{"formula": "rhombohedral Sn2GeSi5", "sg": "R3m", "case": "neutral antisite tin on the germanium sublattice, 32-atom supercell", "xc": "r2SCAN", "density of states within about 0.4 eV of the Fermi level [states/eV per atom]": 0.045}
{"formula": "phenacite-type Ge3N4", "case": "carbon substituting for nitrogen (site 1 of 2), 1 of 16 replaced", "xc": "rev-vdW-DF2", "net spin moment of the cell [μB]": 1, "largest spin moment on one atom [μB]": 0.377}
{"formula": "cubic NaTlGeF6", "sg": "F-43m", "xc": "PET-MAD-S 1.6 (machine-learned potential)", "shear modulus (Hill average) [GPa]": 16.39, "Young's modulus (Hill average) [GPa]": 42.54, "elastic constant C11 [GPa]": 61.15, "elastic constant C12 [GPa]": 22.05, "elastic constant C44 [GPa]": 14.57}
{"formula": "GeSb2Se2Te2", "case": "atomically thin sheet", "xc": "PBE", "remark": "doubtful", "ionization energy [eV]": 5.15}
{"formula": "Mg3SSe2", "sg": "P3m1", "case": "(11-20) surface, 4.2 Å film", "xc": "PBE", "surface energy [J/m2]": 0.39}
{"formula": "Al2Rh", "sg": "P4/mmm", "xc": "PBE", "density of states within about 0.4 eV of the Fermi level [states/eV per atom]": 0.389}
{"formula": "monoclinic Sn3S2Se4", "sg": "Cm", "xc": "LDA", "calculated smallest direct gap [eV]": 0.587}
{"formula": "PbO-type FeTe", "xc": "rev-vdW-DF2", "volume [Å³/atom]": 21.1, "experiment": "FeTe (P63/mmc): volume 17.67 Å³/atom (diffraction)"}
{"formula": "α-quartz SiO2", "sg": "P3221", "case": "(0001) surface, 7.3 Å film", "xc": "rSCAN", "ionization energy [eV]": 8.90, "experiment": "SiO2 (amorphous): ionisation energy 9.4 eV"}
{"formula": "AlInO3", "sg": "R3c", "case": "(11-20) surface, 5.2 Å film", "xc": "PBE", "ionization energy [eV]": 6.35}
{"formula": "3R-MoSSe", "case": "atomically thin sheet, 1-layer-thick film", "xc": "PBE+D3(BJ)", "formation energy [eV/atom]": -0.73}
{"formula": "hexagonal Pt2Si3", "sg": "P63/mmc", "case": "neutral antisite platinum on the silicon sublattice (4-fold site), 30-atom host supercell, Pt-rich regime", "xc": "PET-MAD-S 1.6 (machine-learned potential)", "formation energy [eV]": -0.62}